We ran optB88-vdW on Ga4PAsSb2 [R3m] (at 1.5 GPa) and found that its computed energy band gap is 0.00 eV.
We ran HISS on YNiCuZn [#160] and found that its computed energy band gap is 0.00 eV.
When Nb4VW3Al4 [#10] is calculated with N12, the computed energy band gap is 0.00 eV.
When β-Y2Si2O7 [C2/m] is calculated with DFT (r2SCAN), the computed energy band gap is 5.44 eV.
We ran GAM on In2Al2AsSb3 [#160] and found that its computed energy band gap is 0.00 eV.
When Al5Sb3Te3 [#25] is calculated with sX-LDA, the computed energy band gap is 1.03 eV.
We ran HSE03 on Ga3P2Sb [#44] and found that its computed energy band gap is 1.25 eV. Measurements on Ga3P2Sb (alloy, F-43m) find a band gap of 1.65 eV (film).
We ran DFT (r2SCAN) on Al2CO [#115] ((001)-plane biaxial strain: +1.5%) and found that its computed energy band gap is 1.66 eV.
When cubic double perovskite Cs2InBiCl6 is calculated with evGW0@r2SCAN, the computed energy band gap is 2.79 eV.
We ran DFT (PBEsol) on Cs2H2FI3 [#42] and found that its computed energy band gap is 3.48 eV.
When Sc2S3 [#148] is calculated with r2SCAN+rVV10, the computed energy band gap is 1.75 eV. As measured, Sc2S3 (Fddd) has a band gap of 2.8 eV.
We ran M06-SX on NaCl-type ScS (under uniaxial strain of -2.25% in the [001] direction, other dimensions fixed) and found that its computed energy band gap is 0.00 eV. Experiment gives unstrained ScS (Fm-3m) a band gap of 0 eV (metallic, no gap).
We ran hybrid DFT (HSE06) on BaCaSr4In2O2 [I4/mmm] (+3.38% shear strain between [001] and [100]) and found that its computed energy band gap is 0.00 eV.
We ran DFT (LDA) on Sb3Al2P3As2 [Imm2] and found that its computed energy band gap is 0.00 eV.
We ran DFT (PBEsol) on ZrPtCuAl [#216] and found that its computed energy band gap is 0.00 eV.
When ScZrRuPt [#119] is calculated with hybrid DFT (HSE06), the computed energy band gap is 0.00 eV.
When Li2HfBr6 [P-31m] is calculated with r2SCAN+D3(BJ), the computed energy band gap is 3.62 eV.
When LiZrRhGe [F-43m] is calculated with hybrid DFT (HSE06), the computed energy band gap is 2.10 eV.
We ran DFT (PBEsol) on Sr2SiGeO6 [#4] and found that its computed energy band gap is 3.89 eV.
When TaVNi6 [Cmmm] (+3% uniaxial strain along [100]) is calculated with hybrid DFT (HSE06), the computed energy band gap is 0.00 eV.
When TaRuNiCu [#47] (fixed TaRuPtCu cell) is calculated with LDA (VWN), the computed energy band gap is 0.00 eV.
We ran GW (G0W0 from PBEsol) on WC-type MoP (+1.2% [11-20]/[0001] shear strain) and found that its computed energy band gap is 0.00 eV. When unstrained MoP (P-6m2) is measured, the band gap is 0 eV (a metal, no gap).
When Sn3GeSe4 [Pm] is calculated with r2SCAN+rVV10, the computed energy band gap is 0.78 eV.
When SrCaZrPbO6 [#146] (-0.8% uniaxial strain parallel to [1-100]) is calculated with GW (G0W0 from PBEsol), the computed energy band gap is 3.69 eV.